Computed values

crystal	space group	case	functional	cell volume per atom [Å³ per atom]	experimental value
RuO2	P42/mnm	-	WC	10.4	volume 10.45 Å³/atom (diffraction)
ordered In$_{0.75}$Ga$_{0.25}$Bi	Pmm2	+1.2% biaxial strain in the (100) plane	DFT-PBEsol	28.5	-